compound & space group & case & theory & remark & result & expt. \\
\hline
AlGaInP$_3$ & Imm2 & - & PBEsol & without LO-TO splitting & highest zone-center phonon frequency 426 cm⁻¹ & - \\
rock-salt cesium hydride & - & - & revTPSS & - & bulk modulus 14 GPa & bulk modulus 8 GPa (powder, high-pressure X-ray diffraction) \\
potassium chloride (KCl) & - & - & PBE & - & shear modulus (Hill average) 9.31 GPa; Young's modulus (Hill average) 23.42 GPa; elastic constant C11 36.13 GPa; elastic constant C12 6.11 GPa; elastic constant C44 6.69 GPa & shear modulus 9.4 GPa (sylvite, 298 K, isotropic average), Young's modulus 24 GPa (single crystal, 298 K, forged), C11 40.78 GPa (NaCl structure, single crystal, 298 K, adiabatic, ultrasonic), C12 7 GPa (single crystal, ultrasonic), C44 6.3 GPa (300 K) \\
B2NP & Cm & +0.75% uniaxial strain along [010] & PBE+D3 & - & energy relative to the unstrained cell 0.836 meV/atom; uniaxial stress, positive in tension 3.916 GPa & - \\